Calculated properties

| Compound | Symmetry | Case | Method | Atomic volume [Å³/atom] | measured |
|---|---|---|---|---|---|
| ZrSiC2 | P3m1 | - | DFT (PBE) | 13.5 | - |
| MoWS4 | P-6m2 | (0001) plane strained biaxially by -2.4% | PBE+D3(BJ) | 16.7 | - |
| CoZn5O6 | P3m1 | -1% biaxial strain in the (0001) plane | SevenNet-l3i5 (machine-learned potential) | 12.3 | - |
| Na2TaNbO6 | R3 | - | PW91 | 12.3 | - |
| TaSiC2 | P63mc | - | DFT (PBE) | 12.5 | - |
| VZrSe4 | Pc | (001) plane strained biaxially by -3.6% | DFT (PBEsol) | 20.4 | - |
| defect chalcopyrite ZnGa2S4 | I-4 | +1% biaxial strain in the (001) plane | DFT (PBEsol) | 20.8 | - |
| silver indium telluride | R3m | - | AM05 | 27.2 | AgInTe2 (I-42d): volume 33.02 Å³/atom (diffraction) |